Calculated properties

Calculations on CaO$_{2}$ (space group Pna2$_{1}$) with DFT-r2SCAN yield an average volume per atom of 12.4 Å³ per atom.
Calculations on Ta4Nb4NiPd3 (space group I4mm) with DFT-PBEsol yield a mean density of states in a window of roughly ±0.4 eV centred on E$_{F}$ of 0.779 states/eV per atom.
Calculations on InNbTi (space group I4mm) with DFT-HSE06 yield an enthalpy of formation of -0.07 eV atom⁻¹.
With DFT-PBEsol, we obtain for TiPdGe (space group P-62m) (-0.5% uniaxial strain along [11-20]) a mean density of states in a window of roughly ±0.2 eV centred on E$_{F}$ of 0.557 states/eV per atom, an energy difference ΔE with respect to the unstrained lattice of 0.241 meV per atom and a σ (uniaxial, tension positive) of -0.798 GPa.
Calculations on Ga$_{2}$NbZr$_{3}$N$_{2}$ (space group P3m1) with DFT-r2SCAN yield a lowest zone-center optical phonon frequency (negative if imaginary) of 76.24 cm⁻¹.
With DFT-HSE06, we obtain for Pt$_{2}$SrBaAs$_{2}$ (space group P-3m1) an average volume per atom of 24.8 Å³ per atom.
With vdW-DF-C09, we obtain for AgScTe$_{2}$ (space group P-42$_{1}$m) (remark: doubtful: it includes the strain energy of another functional's geometry) an enthalpy of formation of -0.76 eV atom⁻¹.
With N12-SX, we obtain for chalcostibite CuSbS2 (space group Pnma) a theoretical E$_{g}$ (direct) of 1.647 eV. As measured, CuSbS2 (Pnma) has a smallest direct gap of 1.6 eV (300 K, optical absorption).
Calculations on AlInMg (space group Imma) with AM05 (remark: doubtful) yield a mean density of states in a window of roughly ±0.2 eV centred on E$_{F}$ of 0.402 states/eV per atom.
With DFT-r2SCAN, we obtain for orthorhombic CuSrO$_{2}$ (+2.4% shear deformation between [010] and [001]) (remark: without LO-TO splitting) a top zone-centre optical mode of 578 cm⁻¹. As measured, unstrained CuSrO2 (Cmcm) has a highest zone-centre phonon of 580 cm⁻¹ (single crystal, polarized far-infrared reflectivity fit).
With PBE0, we obtain for CsGeSbI$_{6}$ (space group P312) (P = 1 GPa) an average volume per atom of 46.0 Å³ per atom.
With DFT-HSE06, we obtain for Al$_{3}$InAsSb$_{3}$ (space group R3m) a conduction-band effective mass of 0.09 m_e.
With vdW-DF2, we obtain for CoMn8 (space group I4/mmm) (remark: not the ground state; doubtful) an enthalpy of formation of 0.04 eV atom⁻¹.
Calculations on Heusler SnPd$_{2}$Sc (space group Fm-3m) with DFT-HSE06 yield a theoretical VBM–CBM gap of 0.00 eV. In the lab, it shows a band gap of 0 eV (a metal, no gap).
Calculations on Ta$_{3}$Te (space group Pm-3n) with SevenNet-l3i5 (machine-learned potential) yield a longitudinal wave speed c$_{L}$ in a polycrystal of 4.271 km s⁻¹, a transverse sound velocity v$_{t}$ of the polycrystalline aggregate of 2.114 km s⁻¹ and a Θ$_{D}$ (elastic) of 267.8 K.
With AM05, we obtain for Pb5S2Se3 (space group I4/mmm) (-1.5% biaxial strain in the (001) plane) (remark: doubtful: the gap is so narrow that the bands may be crossed or inverted) a theoretical VBM–CBM gap of 0.12 eV.